Calculated properties

| compound | space group | case | functional | result | experiment |
|---|---|---|---|---|---|
| Sr2CdSb2 | Cmc2_1, no. 36 | on the lattice of Sr2MgSb2 | HSE06 | calculated minimum direct band gap 1.232 eV | - |
| MgCdZnSe3 | R3m | on the lattice of MgCdZnS3 | HSE06 | calculated minimum direct band gap 2.542 eV | - |
| Ba2BiNbO6 | C2/m, no. 12 | - | HSE06 | calculated minimum direct band gap 3.190 eV | Ba2BiNbO6 (double perovskite, R-3): smallest direct gap = 3.24 eV (film, UV-vis transmission and reflection) |
| Ba2InO3F | P4/nmm | +2% biaxial strain in the (001) plane, other dimensions held | PBEsol | calculated minimum direct band gap 2.626 eV | - |
| Ga3Al4P7 | R3m, no. 160 | - | HISS+SOC | calculated minimum direct band gap 3.217 eV | - |
| cubic antiperovskite Ca3SnO | - | +2.25% biaxial strain in the (110) plane, other dimensions held | HSE06 | calculated minimum direct band gap 0.393 eV; E(ε) − E(0) 10.28 meV per atom; mean biaxial stress (tension positive) 3.089 GPa | - |
| ordered Sc0.5Ga0.5N | Pmm2, no. 25 | - | HISS | calculated minimum direct band gap 3.143 eV | - |
| MgBe2SeS2 | Cc, no. 9 | +2.4% uniaxial strain along [001], other dimensions held | HSE06 | calculated minimum direct band gap 4.025 eV; E(ε) − E(0) 4.112 meV per atom; uniaxial stress (tension positive) 3.035 GPa | - |
| InGa6As7 | I-4m2, no. 119 | - | r2SCAN+SOC | calculated minimum direct band gap 0.622 eV | - |
| Li2CdCl2Br2 | Cmmm | on the lattice of Li2MgCl2Br2 | HSE06 | calculated minimum direct band gap 4.510 eV | - |
| ordered Cd0.25Hg0.25Zn0.5S | P-42m, no. 111 | +1.8% shear strain between [110] and [001] | HSE06 | calculated minimum direct band gap 1.975 eV; E(ε) − E(0) 0.805 meV per atom; shear stress component 0.630 GPa | - |
| ordered Mg0.2Cd0.2Zn0.6Te | R3m, no. 160 | - | LDA | calculated minimum direct band gap 1.105 eV | - |
| ordered Cd0.5Zn0.5Se0.25S0.75 | C2, no. 5 | on the lattice of Mg2Zn2SeS3 | r2SCAN+D3(BJ) | calculated minimum direct band gap 1.944 eV | - |
| B6P2AsSb3 | P3m1 | - | GW (G₀W₀@r2SCAN) | calculated minimum direct band gap 1.447 eV | - |
| Li2ScBiTe4 | P2/m, no. 10 | on the lattice of Li2YBiTe4 | HSE06 | calculated minimum direct band gap 1.935 eV | - |
| Pb3SnS4 | Amm2, no. 38 | - | HSE06 | calculated minimum direct band gap 1.530 eV | - |